Simulation summary

When WFeBi2 (space group Pm) is calculated with r2SCAN+rVV10, the V/N is 23.9 Å³/atom.

We ran r2SCAN meta-GGA on KAl3Si (potassium aluminum silicide) (space group I4mm) and found that its V/N is 21.5 Å³/atom.

We ran r2SCAN meta-GGA on Co2Ni4B (cobalt nickel boride) (space group I4/mmm) and found that its V/N is 9.8 Å³/atom.

When SrMg3In (space group I4mm) is calculated with r2SCAN meta-GGA, the V/N is 28.9 Å³/atom.

We ran r2SCAN meta-GGA on CaLaO2 (calcium lanthanum oxide) (space group Fd-3m) and found that its V/N is 15.4 Å³/atom.

We ran r2SCAN+rVV10 on AgC2Sb (space group C2/m) and found that its V/N is 16.4 Å³/atom.

When NiAuTe (space group Pnma) is calculated with r2SCAN+rVV10, the V/N is 18.4 Å³/atom.

We ran r2SCAN meta-GGA on ZnHfN (zinc hafnium nitride) (space group P1) and found that its V/N is 13.0 Å³/atom.

When intermetallic Nb4Mn3Be5 (space group P-6m2) is calculated with r2SCAN meta-GGA, the V/N is 12.5 Å³/atom.

We ran r2SCAN+rVV10 on LaBiO2 (lanthanum bismuth oxide) (space group Cccm) and found that its V/N is 20.9 Å³/atom.

We ran r2SCAN+U on NaCo2F6 (sodium cobalt fluoride) (space group P312) and found that its V/N is 11.6 Å³/atom.

We ran r2SCAN+rVV10 on Y2PtSe4 (yttrium platinum selenide) (space group P21/c) and found that its V/N is 24.5 Å³/atom.

We ran r2SCAN+U on CuAuCrO5 (copper gold chromium oxide) (space group P21/m) and found that its V/N is 14.3 Å³/atom.

We ran r2SCAN+rVV10 on Al2Te2S (space group C2) and found that its V/N is 30.7 Å³/atom.

We ran r2SCAN meta-GGA on Ti4ON4 (space group Cmcm) and found that its V/N is 9.7 Å³/atom.

We ran r2SCAN+D4 on Sb2As2Te3 (space group R-3m) and found that its V/N is 28.6 Å³/atom.

Measurements on MgS (Fm-3m) find a volume of 17.61 Å³/atom (diffraction). We ran r2SCAN meta-GGA on magnesium sulfide (space group P-43m) and found that its V/N is 25.8 Å³/atom.

We ran r2SCAN+rVV10 on MgMnTa2Se6 (space group P-1) and found that its V/N is 21.9 Å³/atom.

When Th4Mn2Ni8Be3Si3As4N4 (space group I4/mmm) is calculated with r2SCAN meta-GGA, the V/N is 14.5 Å³/atom.

When intermetallic Co2CuAl3 (space group P4/mmm) is calculated with r2SCAN meta-GGA, the V/N is 11.9 Å³/atom.

Experiment gives VTe2 (C2/m) a volume of 24.47 Å³/atom (diffraction). We ran r2SCAN+rVV10 on VTe2 (space group P-1) and found that its V/N is 26.4 Å³/atom.

We ran r2SCAN+rVV10 on HoB3O6 (space group R-3) and found that its V/N is 10.9 Å³/atom.

When Sr2FeSi2O7 (space group P-421m) is calculated with r2SCAN+U, the V/N is 14.1 Å³/atom.

When MoNi2Si2 (molybdenum nickel silicide) (space group Pbca) is calculated with r2SCAN meta-GGA, the V/N is 11.9 Å³/atom.